cubic Ag<sub>2</sub>O; r²SCAN; formation energy -0.15 eV per atom; vs measured: formation enthalpy = -31 kJ/mol (298 K, Kubaschewski thermochemical tables)
ScAsS (Pnma); r²SCAN; formation energy -1.46 eV per atom
ZnBeTe<sub>2</sub> (P-4m2); HSE06; formation energy -0.53 eV per atom
LiCu<sub>2</sub>S<sub>2</sub> (P-3m1); r²SCAN; formation energy -0.64 eV per atom
LiSnTe<sub>2</sub> (R-3m); r2SCAN+rVV10; formation energy -0.57 eV per atom
Ti4CdC3 (P63/mmc); r²SCAN; formation energy -0.83 eV per atom
In<sub>4</sub>Se<sub>5</sub>S (C2/m); r2SCAN+rVV10; formation energy -0.62 eV per atom
Lu<sub>6</sub>Co<sub>2</sub>In (Immm); r²SCAN; formation energy -0.26 eV per atom
BaCO<sub>2</sub> (Imm2); r²SCAN; formation energy -1.82 eV per atom
CdZn<sub>3</sub>Te<sub>4</sub> (I-42m); r2SCAN+rVV10; formation energy -0.52 eV per atom
cubic GeTe (Fm-3m); r2SCAN+rVV10; formation energy -0.02 eV per atom; vs measured: GeTe (R3m): formation enthalpy = -7.8 kcal/mol (298 K)
Ba<sub>2</sub>Ca(BO<sub>3</sub>)<sub>2</sub> (C2/m); r²SCAN; formation energy -3.10 eV per atom
LaCu<sub>3</sub>Cr<sub>4</sub>O<sub>12</sub> (Im-3); r2SCANh; formation energy -2.02 eV per atom
LaAgOSe (P4/nmm); r²SCAN; formation energy -2.23 eV per atom
CsCl-type TiBe; PBEsol; formation energy -0.14 eV per atom
CsCl-type RuGa; r2SCAN+rVV10; formation energy -0.34 eV per atom; vs measured: formation enthalpy = -70.8 kJ/mol (powder, high-temperature direct synthesis calorimetry)